DFT results

Within hybrid DFT (HSE06), PdPt2I6 (P-1) is found to have a theoretical lowest direct bandgap of 1.57 eV. MnCl2 (P4_2/mnm, tetragonal) was studied in r²SCAN+U, where its maximum altermagnetic splitting ΔE_max equals 0.58 eV, its avg. altermagnetic splitting ΔE_avg equals 0.114 eV and its E(lowest non-altermagnetic order) − E(lowest altermagnetic order) equals 13.5 meV per magnetic atom. Rb3TaS4 (Pnma, orthorhombic) was studied in DFT (r2SCAN), where its r2SCAN high-frequency relative permittivity equals 3.44. HgSi2O4 (P6/mmm, hexagonal) was studied in r²SCAN+rVV10, where its formation energy from the elements equals -2.50 eV/atom. LuBiO3 (Pnma) was studied in hybrid DFT (HSE06), where its theoretical band gap E_g equals 2.53 eV. Within DFT (r2SCAN), LuOCl (Amm2, orthorhombic) is found to have a volume per atom of 19.0 Å3/atom. GdAu (Immm, orthorhombic) was studied in DFT (r2SCAN), where its modulus of rigidity equals 23.1 GPa and its E-modulus equals 63.5 GPa. FeCu3Sb2 (I-42d, tetragonal) was studied in DFT (r2SCAN), where its volume per atom equals 18.3 Å3/atom. NiPtO3 (R3c, rhombohedral) was studied in r²SCAN+U, where its maximum local magnetic moment equals 1.66 Bohr magnetons, its magnetization equals 0.00 T and its energy of the lowest non-ferromagnetic order relative to the ferromagnetic state equals -19 meV per magnetic atom. Within r²SCAN+rVV10, (P4S4)(NH3)2 (P1) is found to have a formation energy from the elements of -0.24 eV/atom. Within DFT (r2SCAN), SrGa2 (P6/mmm, hexagonal) is found to have a D_calc of 4.90 g/cm3, an energy relative to the most stable decomposition products of -55 meV atom⁻¹, a cohesive energy (E_coh) of 3.09 eV/atom and an electronic density of states at the Fermi level N(E_F) of 0.38 per eV per atom. Within DFT (r2SCAN), SmFeC2 (Amm2) is found to have a D_calc of 7.30 g/cm3, an energy relative to the most stable decomposition products of 5 meV atom⁻¹ and an electronic density of states at the Fermi level N(E_F) of 0.02 per eV per atom. Within DFT-PBE, YCrAs2 (R-3m) is found to have a volume per atom of 20.1 Å3/atom. Experiment gives Mn2O3 (Pbca) an ordered moment of 3.1 μB (for Mn, 2 K, neutron powder diffraction). CaIrO3-type Mn2O3 was studied in r²SCAN+U+rVV10, where its maximum local magnetic moment equals 4.11 Bohr magnetons, its magnetization equals 0.00 T and its energy of the lowest non-ferromagnetic order relative to the ferromagnetic state equals -18 meV per magnetic atom. Within DFT-PBE, defect chalcopyrite CdAl2Te4 is found to have a volume per atom of 33.7 Å3/atom. Within r²SCAN+rVV10, Na3GaF6 (R-3, rhombohedral) is found to have a magnetization M of 0.00 μB/atom. Cu3AlS3 (R-3, rhombohedral) was studied in hybrid DFT (HSE06), where its formation energy from the elements equals -0.54 eV/atom. Within DFT (r2SCAN), K3O(OH) (R3c, rhombohedral) is found to have a formation energy from the elements of -1.27 eV/atom. SmMg16Al12 (I-43m, cubic) was studied in DFT (r2SCAN) (remark: 4f moments left out), where its magnetization M equals 0.00 μB/atom. Within r²SCAN+rVV10, ordered Sn0.5Ge0.5O (Pmma, orthorhombic) is found to have a magnetization M of 0.00 μB/atom. Within DFT (r2SCAN), CrMnPt2 (P4/mmm, tetragonal) is found to have a D_calc of 14.25 g/cm3, an energy relative to the most stable decomposition products of -23 meV atom⁻¹, a cohesive energy (E_coh) of 5.16 eV/atom and an electronic density of states at the Fermi level N(E_F) of 0.33 per eV per atom. Within DFT (r2SCAN), SrCdSi (P6_3/mmc, hexagonal) is found to have a modulus of rigidity of 36.4 GPa and an E-modulus of 87 GPa. In the lab, ThV2O7 (Pna21) shows a volume of 14.23 Å³/atom (293 K, diffraction). Within DFT-PBE, ThV2O7 (P63/mmc) is found to have a volume per atom of 23.3 Å3/atom. Na3Mn2SbO6 (C2/m, monoclinic) was studied in r²SCAN+U, where its maximum local magnetic moment equals 4.26 Bohr magnetons, its magnetization equals 0.00 T and its energy of the lowest non-ferromagnetic order relative to the ferromagnetic state equals -18 meV per magnetic atom.